Simulation summary

r²SCAN predicts that Ba<sub>2</sub>Te<sub>2</sub>Se<sub>3</sub>S (Amm2, No. 38) has a volume per atom of 31.0 Å³ per atom.
r2SCAN+rVV10 gives PdPt3Ge2 (Pmc21) a volume per atom of 15.4 Å³ per atom.
HSE06 predicts that Pb4SnSe5 (C2/m) has a volume per atom of 29.0 Å³ per atom.
r²SCAN gives Ga<sub>4</sub>La<sub>3</sub> (Immm, No. 71) a volume per atom of 26.3 Å³ per atom.
GGA-PBEsol predicts that Sn<sub>2</sub>HfSc<sub>3</sub>C<sub>2</sub> (P3m1, No. 156) has a volume per atom of 17.5 Å³ per atom.
GGA-PBEsol predicts that SnAg<sub>6</sub>Sb (Pmm2, No. 25) has a volume per atom of 18.4 Å³ per atom.
r²SCAN predicts that UVC2 (Pnma) has a volume per atom of 11.9 Å³ per atom.
PET-MAD-S 1.6 (machine-learned potential) predicts that LiNa<sub>3</sub>Fr<sub>2</sub>P<sub>2</sub> (Pm, No. 6) has a volume per atom of 30.6 Å³ per atom.
GGA-PBEsol gives ScAg2Zn (P4mm) a volume per atom of 17.2 Å³ per atom.
HISS gives Sc<sub>4</sub>AsPSb<sub>2</sub> (P4/mmm, No. 123) a volume per atom of 22.5 Å³ per atom.
HSE06 predicts that Zn<sub>4</sub>SSe<sub>2</sub>Te (R3m, No. 160) has a volume per atom of 23.7 Å³ per atom.
r²SCAN gives Ta<sub>3</sub>SrBa<sub>3</sub>NaO<sub>12</sub> (R-3m, No. 166) a volume per atom of 14.0 Å³ per atom.
GGA-PBEsol gives SnGa<sub>8</sub>Ca<sub>4</sub>Ge<sub>3</sub> (I4/mmm, No. 139) a volume per atom of 20.0 Å³ per atom.
r²SCAN gives Na5HCl4 (I4/mmm) a volume per atom of 21.0 Å³ per atom.
optB88-vdW predicts that LaAu2ZnGa (F222) (remark: doubtful: it relaxed to a cell whose proportions differ from the given one's by over 8%) has a volume per atom of 21.4 Å³ per atom.
HSE06 predicts that NaPSe<sub>3</sub> (P-1, No. 2) has a volume per atom of 27.4 Å³ per atom.
GGA-PBEsol gives Ca<sub>3</sub>S<sub>5</sub>O (Imm2, No. 44) a volume per atom of 21.6 Å³ per atom.
Experimentally, YTaO4 (P2/c) has a volume of 12.21 Å³/atom (diffraction). r2SCAN+SOC predicts that yttrium tantalate (YTaO<sub>4</sub>) (Pmn2<sub>1</sub>, No. 31) has a volume per atom of 12.7 Å³ per atom.
r2SCAN+SOC gives RhPtGe (F-43m) a volume per atom of 15.8 Å³ per atom.
PET-MAD-S 1.6 (machine-learned potential) gives Ca2RhGeSn (C2/m, No. 12) a volume per atom of 23.6 Å³ per atom.
HSE06 predicts that VNb<sub>3</sub>O<sub>10</sub> (P1, No. 1) has a volume per atom of 13.4 Å³ per atom.
PET-OMat-S (machine-learned potential) gives FeCo4Ni3 (Pm) a volume per atom of 10.9 Å³ per atom.
r²SCAN predicts that cesium tribromide (CsBr<sub>3</sub>) (R-3m, No. 166) has a volume per atom of 38.2 Å³ per atom.
rev-vdW-DF2 predicts that SiSTe (P2<sub>1</sub>/c, No. 14) has a volume per atom of 28.7 Å³ per atom.